DFT results

[DFT (r2SCAN)] Sc2Pt2Al3Ge (Cm): permittivity at 633 nm (ε1) = 1.0, permittivity at 633 nm (ε2) = 22
[r²SCAN+rVV10] monoclinic ZnAl2Cl8 (C2/m): volume = 25.2 Å³ per atom
[r²SCAN+rVV10] monoclinic Rb2Y2HfS6 (C2/m): distance to the next valence band = 0.00 eV
[hybrid DFT (HSE06)] monoclinic CrTaO4 (chromium(III) tantalate) (P21/c): calculated band gap = 3.48 eV; vs measured: CrTaO4 (alloy, P42/mnm): band gap 2.82 eV (UV-vis diffuse reflectance)
[DFT (r2SCAN)] hexagonal Hf6RuGa2 (P-62m): mean Bader basin volume (Hf) = 17.6 Å³, mean Bader basin volume (Ru) = 24.3 Å³, mean Bader basin volume (Ga) = 23.2 Å³
[DFT (r2SCAN)] orthorhombic VCrCoIr (Pmmm): formation energy = -0.17 eV per atom
[r²SCAN+rVV10] Na3Tl3HgBr8 (R-3m): calculated least direct gap = 2.31 eV, calculated band gap with spin-orbit coupling = 2.05 eV
[r²SCAN+U] trigonal TlNiAlF6 (P312): formation energy = -2.92 eV per atom
[r²SCAN+rVV10] triclinic C8H11ClN4S (P-1): formation energy = -0.08 eV per atom
[DFT (r2SCAN)] monoclinic CaCuAg (P21/c): absorption of a small sphere in water (400 to 700 nm) = 32 μm²/μm³, absorption of a small sphere in water (700 to 1350 nm) = 4.5 μm²/μm³
[DFT (r2SCAN)] Ba2Zn(PO4)2 (C2/m): field gradient Vzz (Ba) = -5.40 ×10²¹ V/m², field gradient's asymmetry (Ba) = 0.81, quadrupole coupling size (Ba) = 30.8 MHz, highest NQR line (Ba) = 17.0 MHz, field gradient Vzz (Zn) = 19.4 ×10²¹ V/m², field gradient's asymmetry (Zn) = 0.02
[DFT (r2SCAN)] tetragonal MgPt7Si2 (I4/mmm): bulk modulus = 215 GPa